Computed values

Crystal & Symmetry & System & Theory & Remark & ΔE$_{f}$ [eV per atom] & lab value \\
\hline
TaSnSe4 & P2/m & sheet, 1 layer & r²SCAN+rVV10 & - & -0.57 & - \\
scandium telluride Sc$_{2}$Te$_{3}$ & #166 & nanosheet, 1-layer & MACE-MPA-0+D3(BJ) (machine-learned potential) & - & -1.10 & - \\
hafnium titanium nickel silicide HfTi$_{2}$NiSi$_{4}$ & #6 & - & PET-OMat-S (machine-learned potential) & - & -0.51 & - \\
Sn3S4Se2 & C2/m & - & vdW-DF-C09 & - & -0.52 & - \\
GeC$_{5}$Si$_{2}$ & #8 & - & LAK & doubtful: it includes the strain energy of another functional's geometry & 0.28 & - \\
Al$_{6}$Sb$_{5}$P & #8 & - & GGA-PBEsol & doubtful: it includes the strain energy of another functional's geometry & -0.17 & - \\
BiSbTe$_{3}$ & #10 & nanosheet, 1-layer & SevenNet-l3i5+D3(BJ) (machine-learned potential) & - & -0.11 & - \\
orthorhombic ZnSiN2 & Pna21 & - & PET-OMat-S (machine-learned potential) & - & -0.84 & - \\
In4Te3S & Pm & - & PBE+D3(BJ) & - & -0.33 & - \\
FeSi-type OsSi & P213 & - & vdW-DF2 & doubtful: it includes the strain energy of another functional's geometry & -0.03 & formation enthalpy -65.2 kJ/mol (298 K) \\
Sb$_{2}$NbVO$_{10}$ & #6 & - & revPBE & doubtful: it includes the strain energy of another functional's geometry & -1.57 & - \\
γ-InSe & - & nanosheet, 1-layer & PBE+D3 & doubtful: it includes the strain energy of another functional's geometry & -0.47 & - \\
lithium tantalum oxide LiTaO$_{3}$ & #63 & - & MACE-MPA-0+D3(BJ) (machine-learned potential) & - & -2.70 & LiTaO3 (rhombohedral, R3c): formation enthalpy -1416 kJ/mol (powder, 298 K, oxide melt solution calorimetry with thermochemical cycle) \\
titanium manganese boride Ti$_{2}$MnB$_{6}$ & #166 & - & GGA-PBE & - & -0.74 & - \\
zirconium molybdenum nitride ZrMoN$_{2}$ & #187 & - & LDA & doubtful: it includes the strain energy of another functional's geometry & -1.54 & - \\
2H-GaSb & - & - & GGA-PBEsol & - & -0.11 & GaSb (zincblende, F-43m): formation enthalpy -44 kJ/mol, or -0.228 eV/atom (298 K) \\
Li$_{4}$Zn$_{4}$AsP$_{3}$ & #215 & - & GGA-PBE & - & -0.56 & - \\
Sn$_{8}$Te$_{3}$SSe$_{4}$ & - & nanosheet & PET-OMAD-S (machine-learned potential) & - & -0.29 & - \\
Al$_{2}$In$_{4}$As$_{5}$P & #1 & - & GGA-PBEsol & doubtful: it includes the strain energy of another functional's geometry & -0.27 & - \\
Hf$_{3}$SSe$_{5}$ & #8 & - & GGA-PBE & doubtful: it includes the strain energy of another functional's geometry & -1.45 & - \\
intermetallic Fe$_{2}$Co$_{3}$Cu$_{3}$ & #99 & - & PET-OMat-S (machine-learned potential) & - & 0.08 & - \\
4Hc-TaSe$_{2}$ & - & nanosheet, 1-layer & LDA & doubtful: it includes the strain energy of another functional's geometry & -0.77 & - \\
Ge$_{2}$BiSbTeSe$_{4}$ & #8 & - & GGA-PBEsol & - & -0.21 & - \\
alpha-As$_{2}$Te$_{3}$ & - & - & GGA-PBE & - & -0.02 & formation enthalpy -37.7 kJ/mol (monoclinic, 298.15 K) \\